DFT results

Measurements on MoP (P-6m2) find a volume of 14.35 Å³/atom (diffraction).
Q: What does HSE06 hybrid DFT give for molybdenum monophosphide (MoP) (space group P-6m2)?
A: The volume is 14.1 Å³/atom.

As measured, C8H8ClNO6 (P-1) at ambient pressure has a volume of 10.37 Å³/atom (223 K, diffraction).
Task: estimate the PET-MAD-S 1.6+D3(BJ) (machine-learned potential) result for C8H8ClNO6 (space group P-1) (at a pressure of 2 GPa).
Answer: volume 8.9 Å³/atom

Task: estimate the r²SCAN+D3(BJ)-ATM result for ordered Mg2TeI1.5Br0.5 (space group Cm).
Answer: volume 30.3 Å³/atom

Task: estimate the r2SCAN meta-GGA result for ordered AlAs0.75Sb0.25 (space group R3m).
Answer: volume 24.5 Å³/atom

Measurements on unstrained Al4CO4 (Cmc21) find a volume of 12.46 Å³/atom (diffraction).
Q: What does GGA-PBEsol give for aluminium tetraoxycarbide (Al4CO4) (space group Cmc21) (uniaxial strain ∥ [100]: -0.5%)?
A: The volume is 12.5 Å³/atom.

Q: What does PET-OMat-S (machine-learned potential) give for PbHg2Zn2Se5 (space group R3m)?
A: The volume is 29.3 Å³/atom.

Q: What does HSEsol give for Zr3Bi2Sn (space group Cmcm)?
A: The volume is 24.0 Å³/atom.

Q: What does HSE06+D3 give for elemental nitrogen (N) (space group C2/m) (at a pressure of 2 GPa)?
A: The volume is 16.7 Å³/atom.

Task: estimate the BEEF-vdW result for Cd8Cu3Ir (space group Pm-3m).
Answer: volume 22.3 Å³/atom

Q: What does r2SCAN meta-GGA give for In2Al4As5Sb (space group P3m1)?
A: The volume is 25.7 Å³/atom.

Q: What does MACE-MPA-0 (machine-learned potential) give for TiPt2Al5 (space group I4/mmm)?
A: The volume is 15.3 Å³/atom.

Q: What does GGA-PBEsol give for ordered Ti0.5Zr0.5O2 (space group C2/m) (uniaxial strain ∥ [001]: -1.5%)?
A: The volume is 13.2 Å³/atom.